| crystal | symmetry | method | average volume per atom [Å3/atom] | experiment |
|---|---|---|---|---|
| As3 Cs1 Mg3 Zn1 | Pmm2, #25 | r2SCAN+rVV10 | 25.5 | - |
| Ce2 N3 Pu1 | Immm, #71 | r²SCAN | 15.9 | - |
| cupric selenite | P2₁/m, #11 | r2SCAN+U+rVV10 | 13.7 | CuSeO3 (P-1): volume 13.20 Å³/atom (diffraction) |
| Ge1 Te3 Tl1 Y1 | P2₁/m, #11 | r2SCAN+rVV10 | 33.8 | - |
| F12 Fe1 K6 | R-3, #148 | r2SCAN+U | 18.3 | - |
| Au1 La6 Ru3 | P2₁/m, #11 | r²SCAN | 28.8 | - |
| K1 Rb1 S1 Se1 | P3m1, #156 | r2SCAN+rVV10 | 33.9 | - |
| C₂₆H₃₆B₁₀O₈ | P-1, #2 | r2SCAN+rVV10 | 8.6 | - |